Simulation summary

intermetallic Pd$_4$FeNi$_4$ in I4/mmm by HSE06 => theoretical band gap E$_g$ 0.00 eV
CuNbS$_3$ (copper niobium sulfide) in C2/m by MACE-MPA-0 (machine-learned potential) => heat of formation -0.51 eV per atom
WMn2B4 in Immm, +3% biaxial strain in the (010) plane by MS-PBEl => average DOS within approximately ±0.2 eV of the Fermi level 0.311 states/eV per atom, spin polarization around the Fermi energy -28.21 %, largest on-site spin moment 2.060 μ_B
Ti$_7$P$_3$ (titanium phosphide) in P6$_3$mc by PET-OMat-S (machine-learned potential) (remark: without LO-TO splitting) => highest-frequency Γ mode without LO–TO splitting 423 1/cm
A15 V3Ir in Pm-3n, +2.4% biaxial strain in the (110) plane by r²SCAN => theoretical band gap E$_g$ 0.00 eV; vs experiment: unstrained V3Ir (A15, Pm-3n): band gap 0 eV (a metal, no gap)
Zr$_2$Cu$_3$AgSi$_4$ (zirconium copper silver silicide) in C222 by HSE06 (remark: doubtful: it includes the strain energy of another functional's geometry) => heat of formation -0.40 eV per atom
IrPt$_2$PdSi$_4$ (iridium platinum palladium silicide) in Pm by r²SCAN (remark: doubtful: it includes the strain energy of another functional's geometry) => heat of formation -0.69 eV per atom
Ti$_2$Ru$_4$Ni$_2$B (titanium ruthenium nickel boride) in I4/mmm by MACE-MPA-0 (machine-learned potential) => heat of formation -0.37 eV per atom
La2RhNiB2N2 in P-4m2 by PBEsol => heat of formation -1.12 eV per atom
orthorhombic Ge1 Hf2 S8 Zr1 in Cmmm by rSCAN => average DOS within approximately ±0.4 eV of the Fermi level 0.198 states/eV per atom
carbon dioxide (CO$_2$) in P4$_2$/mnm, P42/mnm starting geometry by rVV10 => theoretical band gap E$_g$ 6.22 eV
orthorhombic Ag2 Al1 Te4 Zn1 in Aem2 by OFR2 => average DOS within approximately ±0.4 eV of the Fermi level 0.446 states/eV per atom
C$_{28}$H$_{20}$N$_2$O$_4$ in C2/c, at 3 GPa by r2SCAN+D3(BJ) (remark: doubtful: two programs disagree under rVV10) => b 5.278 Å; vs experiment: C28H20N2O4 (C2/c): a = 23.385, b = 5.364, c = 17.487 Å (single crystal, 123 K, single-crystal X-ray diffraction, on the paper's own axes)
AgAuN$_2$O$_6$ in P2, at 4 GPa by LDA (remark: doubtful) => reciprocal of the direction-averaged inverse hole effective mass 2.513 m0
cadmium sulphide (CdS) in P3m1 by r2SCAN+rVV10 => reciprocal of the direction-averaged inverse hole effective mass 0.368 m0; vs experiment: CdS (P63mc): hole mass 0.8 m_e (300 K)
intermetallic Ir$_3$RuCu$_2$ in P4mm by BLYP => theoretical band gap E$_g$ 0.00 eV